1. InGa6As5Sb2 (space group Imm2, No. 44), +1% biaxial strain in the (001) plane: r²SCAN+SOC (remark: doubtful: the gap is so narrow that the bands may be crossed or inverted) computed band gap 0.02 eV
2. MgBeGe2As4 (space group I-4, No. 82): rVV10 average volume per atom 23.3 Å³/atom
3. NbMoRuNi (space group P-1): r2SCAN average volume per atom 14.3 Å³/atom
4. D022 TaAl3, -1% biaxial strain in the (100) plane: r2SCAN average volume per atom 15.4 Å³/atom [measured: unstrained TaAl3 (I4/mmm): volume = 15.75 Å³/atom (293 K, diffraction)]
5. MgZnSSe (space group Pmm2, No. 25), +2% biaxial strain in the (001) plane, other dimensions held: r2SCAN strain energy E_s 7.214 meV per atom, mean biaxial stress (tension positive) 2.536 GPa
6. InGa2BAs4 (space group R3m), -2.4% biaxial strain in the (0001) plane, other dimensions held: LDA D(E) averaged from about 0.2 eV below to about 0.2 eV above E_F 0.035 states/eV per atom
7. Sr3CaSb8 (space group Cm, No. 8): HSE06 ΔH_mix relative to SrSb2 (P21/m) and CaSb2 (P21/m) 5.100 meV per atom
8. KMgRhH6 (space group F-43m): mBEEF average volume per atom 10.7 Å³/atom
9. Mg2La2Ag3AuGa2 (space group C2, No. 5): BLYP (remark: doubtful: it includes the strain energy of another functional's geometry) E_form -0.42 eV per atom
10. Al2Ga3N5 (space group Imm2): r2SCAN isotropic shear modulus μ (Hill approximation) 119.6 GPa, E_Hill 299.9 GPa, isotropic Poisson ratio (VRH) 0.254, empirically estimated Vickers hardness 18.06 GPa, polycrystalline P-wave velocity 8.492 km/s
11. NaAlSe2 (space group I-42d, No. 122): PET-OMAD-S (machine-learned potential) (remark: without LO-TO splitting) highest-frequency Γ mode without LO–TO splitting 375 cm^-1
12. Y3Sc2Ga2N7 (space group I4/mmm, No. 139): PBEsol E_form -1.28 eV per atom
13. BaBiO2Br (space group I4mm, No. 107): WC average volume per atom 21.9 Å³/atom
14. Rb2PbZnF6 (space group Fm-3m, No. 225): SCAN computed E_g^dir 5.203 eV
15. NbNi4Ga (space group P-1, No. 2): PET-OMat-S (machine-learned potential) average volume per atom 12.5 Å³/atom
16. Ti2SiN (space group R3m, No. 160): PBEsol average volume per atom 12.0 Å³/atom
17. Mg2HfTiO6 (space group R3, No. 146), +0.75% uniaxial strain along [0001]: r2SCAN low-frequency dielectric constant 20.7
18. Fe9ZnCd2 (space group Cmmm, No. 65): PBEsol (remark: doubtful) density 9.144 g/cm3, average nearest-neighbor distance 2.431 Å, a-axis lattice constant 3.603 Å, cell parameter along the b axis 10.83 Å, c-axis lattice parameter 7.382 Å, average distance from Zn to its 12 nearest neighbors 2.663 Å
19. Cu2TlGaSe4 (space group I-4): PBEsol isotropic shear modulus μ (Hill approximation) 23.47 GPa, E_Hill 62.61 GPa, maximum zone-centre phonon frequency ω_max of the modelled cell 226.3 cm^-1, ΔH_mix relative to CuGaSe2 (I-42d) and CuTlSe2 (I-42d) 8.058 meV per atom, isotropic Poisson ratio (VRH) 0.334, polycrystalline P-wave velocity 3.836 km/s
20. Ca2Au3Ga (space group Pmm2), on the lattice of Ba2Au3Ga: PBEsol (remark: doubtful) D(E) averaged from about 0.2 eV below to about 0.2 eV above E_F 0.525 states/eV per atom
21. TaTiMoP3 (space group R3): PBEsol average volume per atom 14.8 Å³/atom
22. SrCaMo2O8 (space group I-4, No. 82): r2SCAN hole eff. mass (directional harmonic avg.) 2.346 m_0, maximum zone-centre phonon frequency ω_max of the modelled cell 902.2 cm^-1, ΔH_mix relative to CaMoO4 (I41/a) and SrMoO4 (I41/a) 8.057 meV per atom
23. Cs3AgMoWO8 (space group P3m1, No. 156): AM05 conduction-band effective mass 3.51 m_0
24. Nb2Rh (space group I4/mcm, No. 140): BEEF-vdW (remark: without LO-TO splitting) highest-frequency Γ mode without LO–TO splitting 304 cm^-1